DFT results

Within SevenNet-l3i5 (machine-learned potential), orthorhombic Ga2AlAs3 [Imm2, No. 44] (biaxial ε_∥ = -1%, (001) plane) is found to have a mean atomic volume of 24 Å³/atom.
Within DFT (PBE), MgSnSi2O7 [C2] is found to have a mean atomic volume of 12 Å³/atom.
Within DFT (PBEsol), orthorhombic TaNbP2 [Imm2, No. 44] (biaxial ε_∥ = +1%, (100) plane) is found to have a mean atomic volume of 16 Å³/atom.
As measured, PbHfO3 (Pbam) has a volume of 13.97 Å³/atom (diffraction). cubic PbHfO3 was studied in DFT (PBE), where its mean atomic volume equals 14 Å³/atom.
orthorhombic AlB5As6 [Amm2, No. 38] was studied in PBE+D3(BJ), where its mean atomic volume equals 19 Å³/atom.
Within PBE+U+D3(BJ)-ATM, tetragonal ZnSn3O4 [I4mm, No. 107] (under uniaxial strain of -1% in the [001] direction) is found to have a mean atomic volume of 17 Å³/atom.
Within PBE+D3(BJ), Sn4Se5S3 [Cm] (Cm order with 50% unlike pairs) is found to have a mean atomic volume of 24 Å³/atom.
In experiments on SiZrO4 (I41/amd) at ambient pressure, the volume is 10.93 Å³/atom (diffraction). tetragonal SiZrO4 [P-4m2, No. 115] (at a pressure of 3 GPa) was studied in WC, where its mean atomic volume equals 10 Å³/atom.
Within DFT (PBEsol), CaCo2O4 [Pnma] (-0.5% uniaxial strain along [100]) is found to have a mean atomic volume of 9 Å³/atom.
Within DFT-LDA, rhombohedral HgZnSeTe [R3m, No. 160] (biaxial ε_∥ = -3%, (10-10) plane) is found to have a mean atomic volume of 27 Å³/atom.
tetragonal ZrTaCN [P4/mmm, No. 123] was studied in DFT (PBEsol), where its mean atomic volume equals 11 Å³/atom.
tetragonal CdZnS2 [P-4m2, No. 115] (biaxial ε_∥ = +0.75%, (001) plane) was studied in DFT (PBEsol), where its mean atomic volume equals 22 Å³/atom.
ZrTiO4 [P-4m2] was studied in PET-MAD-S 1.6 (machine-learned potential), where its mean atomic volume equals 11 Å³/atom.
Within DFT (PBE), monoclinic PdNi3Ge4 [Pm, No. 6] (under uniaxial strain of -1.5% in the [001] direction) is found to have a mean atomic volume of 15 Å³/atom.
Experiment gives NiB (Cmcm) a volume of 8.02 Å³/atom (diffraction). orthorhombic NiB [Cmcm, No. 63] was studied in DFT (PBEsol), where its mean atomic volume equals 8 Å³/atom.
Within MACE-MPA-0 (machine-learned potential), AgCuAl2S4 [I-4] is found to have a mean atomic volume of 20 Å³/atom.
Within PET-MAD-S 1.6 (machine-learned potential), orthorhombic CuGe2N3 [Cmc21, No. 36] is found to have a mean atomic volume of 11 Å³/atom.
tetragonal Cu2InGaS4 [I-4, No. 82] was studied in DFT (PBE), where its mean atomic volume equals 20 Å³/atom.
monoclinic GeSi3 [P2/m, No. 10] was studied in SevenNet-0 (machine-learned potential), where its mean atomic volume equals 21 Å³/atom.
Within MACE-MPA-0 (machine-learned potential), Ba2RuSnO6 [P4/mmm] is found to have a mean atomic volume of 14 Å³/atom.
Experimentally, unstrained Fe (Im-3m) has a volume of 11.76 Å³/atom (298 K, diffraction). Within DFT (PBEsol), bcc Fe (under uniaxial strain of -1.2% in the [001] direction) is found to have a mean atomic volume of 11 Å³/atom.
hexagonal WMo2N3 [P-6m2, No. 187] (biaxial ε_∥ = -1%, (11-20) plane) was studied in DFT (PBEsol), where its mean atomic volume equals 10 Å³/atom.
orthorhombic Ba2CaTi3O9 [Amm2, No. 38] (biaxial ε_∥ = +1.5%, (001) plane) was studied in rigid-ion Morse (force field) (remark: doubtful), where its mean atomic volume equals 13 Å³/atom.
orthorhombic Zr3HfO8 [Amm2, No. 38] (biaxial ε_∥ = +1.5%, (001) plane) was studied in DFT (PBEsol), where its mean atomic volume equals 11 Å³/atom.
Within MACE-MPA-0 (machine-learned potential), rhombohedral YInOSe [R3m, No. 160] is found to have a mean atomic volume of 23 Å³/atom.
Within DFT (PBE), tetragonal Sn2STe [P4/mmm, No. 123] is found to have a mean atomic volume of 29 Å³/atom.
monoclinic Zn2PbSn [Pm, No. 6] (biaxial ε_∥ = -1%, (001) plane) was studied in optB86b-vdW, where its mean atomic volume equals 22 Å³/atom.
Within DFT (PBEsol), monoclinic Ti2TaNbW4 [P2/m, No. 10] is found to have a mean atomic volume of 16 Å³/atom.
tetragonal NbTaC2 [P4/mmm, No. 123] was studied in DFT (PBEsol), where its mean atomic volume equals 11 Å³/atom.
Experimentally, unstrained LiCoO2 (R-3m) has a volume of 8.06 Å³/atom (diffraction). Within AM05, HT-LiCoO2 (biaxial ε_∥ = -1.5%, (11-20) plane) is found to have a mean atomic volume of 8 Å³/atom.
monoclinic GeSi2N4 [P21/m, No. 11] (under uniaxial strain of -0.5% in the [001] direction) was studied in DFT (PBE), where its mean atomic volume equals 11 Å³/atom.
tetragonal MgSnP2 [I-42d, No. 122] was studied in PET-OMat-S (machine-learned potential), where its mean atomic volume equals 26 Å³/atom.